Computed values

formula; symmetry; case; experiment; theory; remark; result
sodium palladium carbide (Na2PdC2); P-3m1; substitutional boron impurity at the carbon site (B(C)), substituted fraction x = 1/12; -; PBE; doubtful; "net spin moment of the cell 1 μB; largest spin moment on one atom 0.255 μB"
TaWS4; Cm; sheet, 2 layers; -; r2SCAN+rVV10; -; density of states within about 0.2 eV of the Fermi level 0.352 states/eV per atom
rhombohedral LiNbO3; R3c; -; formation enthalpy = -1342 kJ/mol (rhombohedral, powder, 298 K, oxide melt solution calorimetry with thermochemical cycle); r2SCAN; -; energy of formation -2.80 eV/atom
BInPSb; R3m; neutral phosphorus vacancy (V(P)), relative to the pure elements, supercell of 28 atoms; -; r2SCAN; -; defect formation energy 1.91 eV
B3P2N; Cmcm; sheet, 1 layer; -; rev-vdW-DF2; -; "mean distance to the nearest neighbour 1.596 Å; height between the outermost atoms 0.000 Å; lattice constant a 5.166 Å"
CSnTi2 MAX phase; -; substitutional antimony impurity at the tin site (Sb(Sn)), substituted fraction x = 1/8; -; PBE; -; substitution energy 0.17 eV
titanium molybdenum nitride (TiMoN2); P-3m1; (10-10) face, film thickness 9.8 Å; -; PBEsol; -; "mean distance to the nearest neighbour 2.077 Å; distance between the film's outermost nuclei 8.603 Å; shortest distance between two atoms 1.973 Å"
VSi2; -; (0001) film, about 11 Å thick, with Nb for the outermost V; -; PBEsol; doubtful; calculated band gap 0.00 eV
Nb2O5; Pmmn; -; Nb2O5 (C2/c): volume = 11.91 Å³/atom (diffraction); PBEsol; -; volume 13.9 Å³/atom
HfS3; P21/m; -; a = 5.114, b = 3.608, c = 8.974 Å (monoclinic ZrSe3-type, powder XRD, on the paper's own axes), density = 5.7 g/cm³; PBE+D3(BJ); -; "lattice constant a 5.044 Å; lattice constant b 3.580 Å; lattice constant c 8.874 Å; density 5.737 g/cm³; mean distance to the nearest neighbour 2.342 Å; β of the conventional cell 97.12 °"
Al4Zr2C5; R-3m; -; -; WC; -; density of states within about 0.4 eV of the Fermi level 0.172 states/eV per atom
Cu3Se2; Cmm2; P substituting for Se (8-fold site), 1 in 12; -; r2SCAN; -; density of states within about 0.4 eV of the Fermi level 0.470 states/eV per atom
molybdenum phosphide (MoP2); P6_3/mmc; substitutional tantalum impurity at the molybdenum site (Ta(Mo)), substituted fraction x = 1/8; -; LAK; doubtful: it includes the strain energy of another functional's geometry; substitution energy -0.02 eV
WMoS2Se2; Pm; sheet, 2 layers; WMoS2Se2 (alloy, P63/mmc): optical gap = 1.74 eV (nanostructure, UV-Vis absorbance); HSE06@PBE; -; calculated band gap 1.70 eV
indium gallium aluminum arsenide (In2GaAlAs4); Cm; (010) face, film thickness 10.4 Å; -; PBE; -; electron affinity 4.15 eV
gallium aluminum arsenide (Ga3Al2As5); R3m; (11-20) face, film thickness 6.1 Å; -; PBE; -; "mean distance to the nearest neighbour 2.477 Å; distance between the film's outermost nuclei 4.565 Å; shortest distance between two atoms 2.456 Å"